DFT results

V3Ni (space group Pm-3n) by r²SCAN => lattice constant a 4.641 Å, density 7.027 g/cm³, mean distance to the nearest neighbour 2.389 Å, shortest distance from Ni to its first shell of neighbours 2.594 Å, longest distance from Ni to its first shell of neighbours 2.594 Å; vs experiment: a = 4.708 Å (A15)
Lu2CCl2 (space group R-3m), +2% [1-100] uniaxial strain by r2SCAN+D3(BJ) => lattice constant a 3.637 Å, lattice constant c 26.95 Å, density 7.071 g/cm³, mean distance to the nearest neighbour 2.542 Å, shortest distance from C to its first shell of neighbours 2.439 Å, longest distance from C to its first shell of neighbours 2.480 Å; vs experiment: unstrained Lu2CCl2 (3-layer polytype, R-3m): a = 3.602, c = 27.16 Å (X-ray diffraction)
SiBr4 (space group I-43m), at 2 GPa by HSE06+D3 => lattice constant a 6.916 Å, density 3.491 g/cm³, mean distance to the nearest neighbour 2.177 Å, shortest distance from Si to its first shell of neighbours 2.177 Å, longest distance from Si to its first shell of neighbours 2.177 Å, change in volume -23.85 %; vs experiment: SiBr4 (cubic, Pa-3) at ambient pressure: density 3.292 g/cm³ (194 K)
AlFe5Ti6 (space group Immm), external pressure of 4 GPa by r²SCAN => lattice constant a 4.174 Å, lattice constant b 5.942 Å, lattice constant c 12.51 Å, density 6.350 g/cm³, mean distance to the nearest neighbour 2.529 Å, shortest distance from Fe to its first shell of neighbours 2.519 Å
AgPd4Ca2Sb3 (space group P-4m2) by r²SCAN => lattice constant a 4.496 Å, lattice constant c 10.81 Å, density 7.438 g/cm³, mean distance to the nearest neighbour 2.767 Å
TaZrHfSe6 (space group P3m1) by r2SCAN+D3(BJ) => lattice constant a 3.673 Å, lattice constant c 18.59 Å, density 7.067 g/cm³, mean distance to the nearest neighbour 2.647 Å, shortest distance from Zr to its first shell of neighbours 2.666 Å, longest distance from Zr to its first shell of neighbours 2.669 Å
Sn3PdPt2LaCa2 (space group Amm2) by PBEsol => lattice constant a 4.174 Å, lattice constant b 12.74 Å, lattice constant c 7.486 Å, density 8.940 g/cm³, mean distance to the nearest neighbour 2.872 Å
ZnCu2Si2 (space group C2/m), (001) biaxial strain, ε = -1% by r²SCAN => lattice constant a 5.095 Å, lattice constant b 6.332 Å, lattice constant c 4.626 Å, density 5.718 g/cm³, mean distance to the nearest neighbour 2.388 Å, shortest distance from Cu to its first shell of neighbours 2.359 Å
Ni2Co3Pd2 (space group R3m), (11-20) biaxial strain, ε = -1% by PBEsol => lattice constant a 2.558 Å, lattice constant c 42.89 Å, density 10.30 g/cm³, mean distance to the nearest neighbour 2.454 Å, shortest distance from Co to its first shell of neighbours 2.395 Å, longest distance from Co to its first shell of neighbours 2.612 Å
TaSn2Pt2Se10 (space group P-3m1), +1.6% uniaxial strain along [1-100] by r2SCAN+D3(BJ) => lattice constant a 3.759 Å, lattice constant c 29.15 Å, density 7.512 g/cm³, mean distance to the nearest neighbour 2.605 Å, shortest distance from Sn to its first shell of neighbours 2.683 Å, longest distance from Sn to its first shell of neighbours 2.702 Å
ZnBeTe2 (space group I-42d) by HSE06 => lattice constant a 5.903 Å, lattice constant c 11.67 Å, density 5.383 g/cm³, mean distance to the nearest neighbour 2.501 Å
Na2UO4 (space group Cmmm) by r²SCAN => lattice constant a 6.681 Å, lattice constant b 9.694 Å, lattice constant c 3.491 Å, density 5.111 g/cm³, mean distance to the nearest neighbour 2.151 Å; vs experiment: density 5.71 g/cm³ (orthorhombic)
FeMgF6 (space group R-3) by r²SCAN => lattice constant a 4.979 Å, lattice constant c 13.22 Å, density 3.409 g/cm³, mean distance to the nearest neighbour 1.854 Å
VKN2 (space group Fd-3m) by HSE06 => lattice constant a 8.176 Å, density 2.870 g/cm³, mean distance to the nearest neighbour 2.175 Å
TlSeS (space group P2_1/c), external pressure of 6 GPa by rev-vdW-DF2 => lattice constant a 4.982 Å, lattice constant b 8.224 Å, lattice constant c 7.000 Å, density 7.522 g/cm³, mean distance to the nearest neighbour 2.506 Å, shortest distance from S to its first shell of neighbours 2.533 Å
ZrCrSi4C6 (space group Pmm2), -3% uniaxial strain along [001] by r²SCAN => lattice constant a 3.189 Å, lattice constant b 3.197 Å, lattice constant c 13.28 Å, density 4.016 g/cm³, mean distance to the nearest neighbour 1.917 Å, shortest distance from Cr to its first shell of neighbours 1.901 Å